Calculated properties

RuNi3 (Pmmn), (100) surface, 8.2 Å film by GGA-PBE → calculated band gap 0.0 eV
SnGeO<sub>4</sub> (P-42<sub>1</sub>m), (1 0 0) surface plane, 4.7 Å thick by DFT-LDA → calculated band gap 2.0 eV
HZO (P2<sub>1</sub>/c), (0 0 1) surface plane, 8.0 Å thick by HSE06@PBE → calculated band gap 5.2 eV
half-Heusler yttrium platinum antimonide by HSE → calculated band gap 0.8 eV; vs observed: band gap = 0.16 eV (high-temperature resistivity)
CdI2-type tin diselenide, freestanding sheet, 4L by r2SCAN+rVV10 → calculated band gap 0.8 eV; vs observed: SnSe2 (P-3m1): band gap = 1.0 eV (n-type)
CuPt-ordered InGaP<sub>2</sub> (R3m), (11-20) surface plane, 4.1 Å thick by HSE06@PBE → calculated band gap 2.6 eV; vs observed: bulk Ga0.5In0.5P (CuPt-ordered, R3m): band gap = 1.85 eV (298 K, ordered alloy, smallest gap observed)
GeSiO<sub>4</sub> (P2<sub>1</sub>), (0 0 1) surface plane, 7.0 Å thick by HSE06@PBE → calculated band gap 4.9 eV
cubic gallium phosphide, (1 1 0) surface plane, 7.8 Å thick by revPBE → calculated band gap 1.4 eV; vs observed: bulk GaP (sphalerite, F-43m): band gap = 2.24 eV (298 K)
In<sub>2</sub>SeS (R3m) by PBEsol+D3(BJ) → calculated band gap 0.5 eV
Co4NiPt2Cu5 (Pmm2) by r²SCAN → calculated band gap 0.0 eV
rock-salt YSb (Fm-3m) by HSEsol (remark: doubtful: the step to a band edge, which was taken from another method's bands, may not hold here) → calculated band gap 0.0 eV
TiGeO4 (I41/a), (001) surface, 5.1 Å film by HSE → calculated band gap 4.5 eV